TaNbMo<sub>2</sub>Co<sub>12</sub> [P-6m2] | LDA | density of states within about 0.4 eV of the Fermi level 1.015 states/eV per atom | largest spin moment on one atom 0.001 μB
NiPtTe<sub>2</sub> [P-3m1] | RPBE | density of states within about 0.2 eV of the Fermi level 0.650 states/eV per atom | mean Fermi velocity 5.061 10⁵ m/s
KGdIr<sub>2</sub>S<sub>6</sub> [P4/mmm] | GGA-PBE | volume 20.5 Å³ per atom
MgCdZn<sub>2</sub>O<sub>4</sub> [R3m], +1.5% biaxial strain parallel to (0001), zero out-of-plane strain | GGA-PBE | mean electron effective mass 0.15 electron masses
Ba<sub>2</sub>ZrNbO<sub>6</sub> [P4/mmm], -3% uniaxial deformation along [001] | PET-MAD-S 1.6 (machine-learned potential) | energy relative to the unstrained cell 12.66 meV/atom | uniaxial stress, positive in tension -9.902 GPa
Si<sub>7</sub>C [P-43m], -1.5% biaxial strain parallel to (001) | LDA | volume 16.6 Å³ per atom
GaTaCGe [P3m1] | MACE-MPA-0 (machine-learned potential) (remark: without LO-TO splitting) | highest zone-center phonon frequency 469 cm⁻¹
MgCdZnO<sub>3</sub> [Cm] | r2SCAN+D3(BJ) | calculated band gap 1.32 eV
AuIn [P4/mmm] | GGA-PBEsol (remark: without LO-TO splitting) | highest zone-center phonon frequency 96 cm⁻¹
Sn<sub>3</sub>S<sub>2</sub>Se [C2/c] | SevenNet-0 (machine-learned potential) | energy relative to the Immm order -3.788 meV/atom
TaNb<sub>3</sub>Si<sub>3</sub>Ge [Pm] | r²SCAN | shortest distance from Ta to its first shell of neighbours 2.597 Å | longest distance from Ta to its first shell of neighbours 2.783 Å
hexagonal Gd2O3 [P-3m1] | SevenNet-0 (machine-learned potential) (remark: without LO-TO splitting) | highest zone-center phonon frequency 453 cm⁻¹ [observed: Gd2O3 (Ia-3): highest zone-centre phonon 569 cm⁻¹ (powder, Raman)]
PbMgFeH<sub>6</sub> [F-43m] | revPBE | mean electron effective mass 0.84 electron masses
Pt2Se3Te [P-3m1], +2% biaxial strain in the (0001) plane, other dimensions held | r2SCAN+D3(BJ) | mean distance to the nearest neighbour 2.586 Å | shortest distance from Pt to its first shell of neighbours 2.558 Å | longest distance from Pt to its first shell of neighbours 2.667 Å
Hg<sub>2</sub>H [P-3m1] | LDA | volume 16.5 Å³ per atom
K<sub>2</sub>TlV<sub>3</sub>F<sub>12</sub> [R-3m] | PBE+U | net magnetic moment 0.33 μB per atom